Computed values

Formula & Symmetry & System & Method & Remark & Result & measured \\
\hline
beta-Ge3N4 & P6_3/m & - & PBE+D3(BJ) & doubtful: it includes the strain energy of another functional's geometry & E_form -0.08 eV/atom & Ge3N4 (phase not stated): formation enthalpy -63 kJ/mol \\
AuCa2As & Fm-3m & ε_biax = -1.5% in the (110) plane & CHGNet 0.3.0 (machine-learned potential) & - & lowest optical phonon frequency at Γ (imaginary shown as negative) 25.91 1/cm & - \\
Ni9PtFeMn & P3m1 & - & PBE & - & computed E_g 0.00 eV & - \\
ReVHf & Imma & under +1.5% shear between [001] and [100] & PBE & - & computed E_g 0.00 eV & - \\
ZnCuO2 & P2_1/m & - & rVV10 & - & average Cu-site bond length (4 nearest neighbors) 1.980 Å & - \\
ordered Hf0.5Zr0.5O2 & I4_1/a & +4.5% equibiaxial strain in (001), other strain components zero & PBEsol & - & computed E_g 3.45 eV & - \\
ordered Ge0.5Si0.5S2 & I-4 & uniaxial strain ε = +3.6% along [110] & RPBE & - & atomic volume 26.6 A^3/atom & - \\
TaAu & P4/mmm & - & CHGNet 0.3.0 (machine-learned potential) & without LO-TO splitting & top zone-centre optical mode 118 1/cm & - \\
Ni2CoB3 & C2/m & - & rSCAN & - & density of states within about 0.4 eV of the Fermi energy 0.343 states/eV per atom & - \\
hcp Cu & P6_3/mmc & ε_biax = +1.5% in the (10-10) plane & PBEsol & - & density of states within about 0.2 eV of the Fermi energy 0.328 states/eV per atom; average Fermi velocity 9.683 10⁵ m/s; energy relative to the unstrained structure 3.515 meV atom⁻¹; average in-plane stress (σ_xx + σ_yy)/2 (tensile > 0) 3.355 GPa & - \\
ReW2 & Fmmm & - & PBEsol & - & lattice parameter along the a axis 3.126 Å; b 4.439 Å; cell length c 13.28 Å; density 19.96 g cm⁻³; average distance from each atom to its closest neighbor 2.699 Å; shortest Re–X distance (X in the first shell) 2.699 Å & - \\
ordered Si0.5Ge0.5 & P-6m2 & uniaxial strain ε = +0.8% along [11-20] & PET-OMat-S (machine-learned potential) & without LO-TO splitting & top zone-centre optical mode 472 1/cm & Si0.5Ge0.5 (diamond-type random alloy, Fd-3m): highest zone-centre phonon 490 cm⁻¹ (film, 300 K, Raman scattering) \\